| formula | space group | system | functional | volume [Å³ per atom] | lab value |
|---|---|---|---|---|---|
| tetragonal CuSnOS | P4/nmm | - | r2SCAN+rVV10 | 19.7 | - |
| trigonal calcium lead iodide Ca$_2$PbI$_6$ | P$\bar{3}$1m | - | LDA | 37.7 | - |
| rhombohedral sodium indium bismuth chloride Na$_2$InBiCl$_6$ | R3 | - | PET-OMat-S (machine-learned potential) | 30.5 | - |
| cubic Ni$_2$SiSe$_4$ | Fd$\bar{3}$m | - | PET-OMat-S (machine-learned potential) | 19.3 | - |
| AuCu2GaS4 | Ama2 | - | PET-OMAD-S (machine-learned potential) | 18.6 | - |
| monoclinic titanium cadmium iodide Ti$_2$CdI$_4$ | C2/m | - | r2SCAN | 35.5 | - |
| Mn₂YB₂ | I4/mmm | - | LDA | 11.2 | - |
| WAu5 | P-62m | +2.4% biaxial strain in the (0001) plane | LDA | 16.7 | - |
| tetragonal Hf-Co-Al compound HfCoAl$_5$ | P4/mmm | - | r2SCAN | 15.7 | - |
| monoclinic MoTlOCl$_4$ | C2 | - | r2SCAN+rVV10 | 23.4 | - |
| trigonal Cd$_6$TeS$_5$ | P31m | - | r2SCAN | 26.9 | - |
| HgZnSe2 | Cm | - | BEEF-vdW | 27.8 | - |
| monoclinic molybdenum nitride Mo$_4$N$_3$ | C2/m | - | HISS | 10.6 | - |
| trigonal strontium bismuth oxide SrBi$_2$O$_6$ | P$\bar{3}$1m | +1% uniaxial strain along [11-20] | PBEsol | 16.1 | unstrained SrBi2O6 (P-31m): volume = 15.77 Å³/atom (diffraction) |
| orthorhombic Ru-Ni-Cu compound RuNiCu | Imm2 | +2.4% uniaxial strain along [010] | PET-OMAD-S (machine-learned potential) | 11.8 | - |
| triclinic lanthanum silver gold oxide La$_2$AgAuO$_4$ | P$\bar{1}$ | +1% uniaxial strain along [010] | PBEsol | 17.8 | - |
| monoclinic nickel tungsten selenide NiWSe$_4$ | P2/c | +0.75% uniaxial strain along [100] | r2SCAN | 19.3 | - |
| cubic tin oxide SnO$_2$ | Fd$\bar{3}$m | -2.4% uniaxial strain along [110] | HSE06 | 14.6 | unstrained SnO2 (P42/mnm): volume = 11.92 Å³/atom (diffraction) |
| rhombohedral AlGa$_4$NP$_4$ | R3m | -4.5% biaxial strain in the (0001) plane | HSE06 | 17.1 | - |
| Pd2Pt7AuAg | Cm | +0.5% biaxial strain in the (010) plane | EAM (force field) | 15.1 | - |
| hexagonal Li-Ir-Au-In compound Li$_4$IrAuIn$_2$ | P$\bar{6}$m2 | - | PET-MAD-S 1.6 (machine-learned potential) | 18.0 | - |
| tetragonal Ta-Ti-V-Pt compound Ta$_3$TiV$_2$Pt$_2$ | I4mm | - | MACE-MPA-0 (machine-learned potential) | 16.1 | - |
| tetragonal Y$_3$O$_4$Br | P4/mmm | - | BLYP | 18.5 | - |
| tetragonal strontium zirconium oxide Sr$_4$Zr$_3$O$_{10}$ | I4/mmm | +1% uniaxial strain along [110] | r2SCAN | 14.9 | - |